Simulation summary

Within r²SCAN+rVV10, La2PSe [R-3m] is found to have a 400–700 nm absorption cross section per volume of a sphere in water in the small-particle limit of 8.2 μm²/μm³ and a 700–1350 nm absorption cross section per volume of a sphere in water in the small-particle limit of 24 μm²/μm³.
In experiments on GaS (P63/mmc), the smallest direct gap is 2.92 eV (modulated reflectance at room temperature) and the band gap is 2.5 eV. Within GW (G₀W₀@r²SCAN), beta-GaS [P6<sub>3</sub>/mmc, #194] is found to have a calculated minimum direct energy gap of 3.06 eV, a Z(VBM) of 0.78, a QP weight at the CBM of 0.80, a calculated E<sub>gap</sub> with SO coupling of 2.81 eV and a calculated direct gap E<sub>g</sub>,dir with spin-orbit coupling included of 3.06 eV.
Within r2SCAN, kappa-phase Zr<sub>9</sub>Mo<sub>4</sub>Ni is found to have an elastic stiffness constant C<sub>11</sub> of 187 GPa, an elastic stiffness constant C<sub>12</sub> of 104 GPa, an elastic stiffness constant C<sub>13</sub> of 109 GPa, an elastic stiffness constant C<sub>33</sub> of 194 GPa and an elastic stiffness constant C<sub>44</sub> of 35.8 GPa.
Ca<sub>2</sub>PdAl<sub>7</sub> intermetallic [P-4m2, #115] was studied in r2SCAN, where its Drude plasma energy ħΩ_p equals 4.20 eV, its √⟨v_F²⟩ equals 6.80 ×10⁵ m/s, its ρ·λ equals 20.1 ×10⁻¹⁶ Ω m², its smallest principal plasma frequency equals 2.17 eV, its ω<sub>p</sub>,max equals 4.91 eV and its ρ × λ (best axis) equals 15.1 ×10⁻¹⁶ Ω m².
BaAl<sub>2</sub>Ge<sub>2</sub> (barium aluminum germanide) [I4/mmm, #139] was studied in r2SCAN, where its ρλ along the worst axis equals 61.5 ×10⁻¹⁶ Ω m².
Within r2SCAN, Sr<sub>2</sub>In<sub>7</sub>Sn intermetallic [P-4m2, #115] is found to have a mean net atomic charge of Sr from Bader analysis of 1.44 e, a mean net atomic charge of In from Bader analysis of -0.35 e and a mean net atomic charge of Sn from Bader analysis of -0.45 e.
Fe2V2O7 [C2/m] was studied in r²SCAN+U, where its largest magnetic moment from the spin density integrated over an atomic sphere equals 3.45 μB.
Co<sub>3</sub>O<sub>2</sub>(BO<sub>3</sub>) ludwigite was studied in r²SCAN+U, where its mean Bader basin volume V<sub>Bader</sub> of Co equals 8.4 Å^3, its mean Bader basin volume V<sub>Bader</sub> of B equals 1.5 Å^3 and its mean Bader basin volume V<sub>Bader</sub> of O equals 11.2 Å^3.
Within r2SCAN, Ta<sub>5</sub>Nb<sub>6</sub>Pd intermetallic [Immm, #71] is found to have a partial DOS of Ta 5d states at E<sub>F</sub> per eV and Ta atom of 0.88, a partial DOS of Nb 4d states at E<sub>F</sub> per eV and Nb atom of 0.89 and a partial DOS of Pd 4d states at E<sub>F</sub> per eV and Pd atom of 0.22.
CaPd<sub>8</sub> intermetallic [I4/mmm, #139] was studied in r2SCAN, where its elastic stiffness constant C<sub>11</sub> equals 221 GPa, its elastic stiffness constant C<sub>12</sub> equals 84.7 GPa, its elastic stiffness constant C<sub>13</sub> equals 129 GPa, its elastic stiffness constant C<sub>33</sub> equals 181 GPa, its elastic stiffness constant C<sub>44</sub> equals 70.5 GPa and its elastic stiffness constant C<sub>66</sub> equals 23.4 GPa.
La<sub>2</sub>Pd<sub>5</sub>Ge<sub>2</sub> (lanthanum palladium germanide) [P4/mmm, #123] was studied in r2SCAN, where its formation enthalpy equals -0.85 eV atom⁻¹.
Within r2SCAN, LaRhSe (lanthanum rhodium selenide) [P3m1, #156] is found to have a real part of the dielectric function at 633 nm of 11 and an ε<sub>2</sub> at 633 nm of 16.
Within r2SCAN, Ba3MgRu2O9 [P63/mmc] is found to have a total magnetic moment per atom of 0.00 μB/atom.
Ca<sub>2</sub>SiO<sub>4</sub> [P2<sub>1</sub>/m, #11] was studied in r2SCAN, where its calculated minimum direct energy gap equals 5.44 eV.
Within r2SCAN, Ba<sub>3</sub>Zn<sub>5</sub> intermetallic [C2/m, #12] is found to have a volume per atom of 28.5 Å^3/atom.
Within r2SCAN, Ba<sub>3</sub>Mg<sub>3</sub>Zn<sub>8</sub> intermetallic [Immm, #71] is found to have an unscreened Drude ħω_p of 3.09 eV, an unscreened plasma energy (minimum over polarisation directions) of 2.58 eV, a lowest plasmon energy of 10.55 eV, a −ε′/ε″ (633 nm) of 0.74, an α<sub>s</sub> (opaque sample) of 31 % and a visible light transmittance of a 10 nm film of 28 %.
Sr<sub>3</sub>Al<sub>2</sub>Ge<sub>2</sub> (strontium aluminum germanide) [C2/m, #12] was studied in r2SCAN, where its average interband ε₂ between 800 and 2500 nm equals 12.
Within r2SCAN, VMoRhIr [Pmmm] is found to have a volume per atom of 14.1 Å^3/atom.
Within r2SCAN, CaPt<sub>6</sub>B<sub>3</sub> (calcium platinum boride) [Cm, #8] is found to have a ρλ along the worst axis of 32.3 ×10⁻¹⁶ Ω m².
Within r2SCAN, HfAg intermetallic [P4/nmm, #129] is found to have an electron population outside the atomic regions per formula unit of 0.08.
Within r²SCAN+rVV10, Tl<sub>2</sub>Pb<sub>2</sub>Se<sub>3</sub> (thallium lead selenide) [C2/m, #12] is found to have a formation enthalpy of -0.53 eV atom⁻¹.
Sr3LaMn4O12 [P-42m] was studied in HSE06, where its calculated energy gap equals 0.00 eV.
AcPdPt<sub>2</sub>Ga<sub>2</sub> intermetallic [P-3m1, #164] was studied in r2SCAN, where its ρλ along the worst axis equals 37.9 ×10⁻¹⁶ Ω m².
Ag<sub>2</sub>CdPuO<sub>6</sub> (silver cadmium plutonium oxide) [R-3, #148] was studied in r2SCAN, where its size of the spin moment per silver atom with spin-orbit interaction included equals 0.14 μB, its size of the spin moment per plutonium atom with spin-orbit interaction included equals 1.04 μB and its net spin magnetisation including spin-orbit coupling equals 1.85 μB per formula unit.
Y<sub>3</sub>Mg<sub>2</sub>Au<sub>4</sub> intermetallic [Amm2, #38] was studied in r2SCAN, where its imaginary part of the dielectric constant due to interband transitions at 3 eV equals 7.0 and its imaginary part of the dielectric constant due to interband transitions at 5 eV equals 6.2.
Within r2SCAN, YMg<sub>3</sub>Rh<sub>4</sub> intermetallic [P4/mmm, #123] is found to have a L* of 79, a CIE 1976 a* coordinate of -2, a color parameter b* of 3 and a C* of 4.
Within r²SCAN+rVV10, CsPH<sub>2</sub> [Imm2, #44] (remark: elastically unstable) is found to have a density of 2.68 g/cm³.
ZrNbSnC (zirconium niobium tin carbide) [P-3m1, #164] was studied in r2SCAN, where its bulk elastic modulus equals 145 GPa.
MnPd<sub>3</sub> intermetallic [I4/mmm, #139] was studied in r2SCAN, where its number of electrons in occupied 3d states per Mn atom equals 5.4, its occupied Mn 3d band center relative to the Fermi level equals -3.12 eV, its number of electrons in occupied 4d states per Pd atom equals 9.4 and its occupied Pd 4d band center relative to the Fermi level equals -2.68 eV.
PdAuAl intermetallic [P-62m, #189] was studied in r2SCAN, where its imaginary part of the dielectric constant due to interband transitions at 3 eV equals 10 and its imaginary part of the dielectric constant due to interband transitions at 5 eV equals 6.4.
Ba<sub>2</sub>Te<sub>2</sub>Se<sub>5</sub> [Imma, #74] was studied in HSE06, where its calculated E<sub>gap</sub> with SO coupling equals 0.00 eV.
W2Rh3B5 [Imm2] was studied in r2SCAN, where its ρλ along the worst axis equals 17.5 ×10⁻¹⁶ Ω m².